Formula, Space group, Case, expt., Theory, Remark, Result
Na₂BiNbO₆, R3, "neutral missing sodium atom (site 1 of 2), 30-atom supercell, referenced to the pure elements", -, PBE, doubtful: it includes the strain energy of another functional's geometry, formation energy 4.70 eV
monoclinic wolframite scandium niobate (001), -, 5.1 Å thick, -, HSE06, -, electron affinity 3.51 eV
Pb₄Al₂TaNbO₁₂, I4/mmm, "neutral aluminum interstitial, 40-atom supercell, referenced to the pure elements", -, r2SCAN, doubtful: it includes the strain energy of another functional's geometry, formation energy 1.81 eV
SnGeSeTe, R3m, -, -, LDA, -, theoretical band gap 0.26 eV
ordered Mg₀.₅Zn₀.₅O (112̄0), P3m1, 9.8 Å thick, -, LDA, -, ionization energy 6.10 eV
HfNbN₂, P6̄m2, "tungsten-on-niobium substitution, 11.1% W doping", -, PBE, -, lattice constant a 3.040 Å; lattice constant c 5.566 Å; mean distance from the doped site to its 6 nearest neighbours 2.179 Å; change in volume per atom -0.339 %
Lu2Si2O7, C2/m, -, "a = 6.762, b = 8.835, c = 4.711 Å (293 K, X-ray diffraction, on the paper's own axes), density = 6.23 g/cm³ (thortveitite type, monoclinic)", PBE, -, lattice constant a 6.764 Å; lattice constant b 8.869 Å; lattice constant c 4.761 Å; density 6.166 g/cm³; mean distance to the nearest neighbour 1.744 Å; β of the conventional cell 102.3 °
GeCSi₄ (110), P1̄, 13.8 Å thick, -, PBE, -, ionization energy 4.77 eV
HfTaC₂ (112̄0), R3̄m, 4.8 Å thick, -, PET-OMAD-S (machine-learned potential), -, surface energy 3.84 J/m²
Mo3Al, Immm, "(010) surface, 4.4 Å film", -, PET-MAD-S 1.6 (machine-learned potential), -, surface energy 2.57 J/m²
TiNb₂TaC₄, P2/m, "scandium-on-tantalum substitution, substitution level 1/4", -, r2SCAN, -, lattice constant a 5.446 Å; lattice constant b 3.146 Å; lattice constant c 5.451 Å; mean distance from the doped site to its 6 nearest neighbours 2.254 Å; change in volume per atom 0.484 %
CsCl-type HfCo (110), -, 8.9 Å thick, -, PBE, -, surface energy 1.68 J/m²
WMoSi4, I41/amd, "(001) surface, 3.9 Å film", -, r2SCAN, doubtful: it includes the strain energy of another functional's geometry, surface energy 2.54 J/m²
HfSiC₂, R3m, "neutral antisite silicon on the carbon sublattice (next to 3 Hf and 1 Si), 28-atom supercell, referenced to the pure elements", -, WC, doubtful: it includes the strain energy of another functional's geometry, formation energy 2.07 eV
HfZrTi₂Si₈, Cm, -, -, PBEsol, -, density of states within about 0.4 eV of the Fermi level 0.283 states/eV per atom
Fe₃Ni, -, "film with its surfaces parallel to the (111) planes, thickness ≈ 8 Å", -, PBEsol, -, lattice constant a 4.952 Å; mean distance to the nearest neighbour 2.465 Å; height between the outermost atoms 6.139 Å
ordered LiCl₀.₅Br₀.₅ (110), P4/mmm, 10.7 Å thick, -, HSE06@PBE, -, theoretical smallest direct gap 6.520 eV
Mg3Zn5O8, Imm2, "Bi substituting for Mg (site 2 of 3), 1 in 6", -, MACE-MPA-0 (machine-learned potential), -, substitution energy 4.80 eV
YSc₂In₂N₅ (100), C2/m, 9.4 Å thick, -, PBEsol, -, work function 5.10 eV
beta-silicon carbide (110), -, "6.2 Å slab, dangling bonds saturated with H", -, optB88-vdW, -, ionization energy 5.42 eV
HfZrO4, Pc, "(010) surface, 15.7 Å film", -, PBEsol, -, theoretical band gap 3.71 eV
Hf2Ti2CN3, R-3m, -, -, r2SCAN, doubtful: it includes the strain energy of another functional's geometry, formation energy -1.76 eV per atom
C54 titanium disilicide (010), Fddd, 6.1 Å thick, TiSi2 (Fddd): work function = 4 eV (approximate mid-value of reported values), PBE, -, work function 4.68 eV
SnGe, F-43m, "(110) surface, 8.6 Å film, hydrogen-capped", -, PBE, -, surface energy relative to the bulk and H2 molecules 0.330 J/m²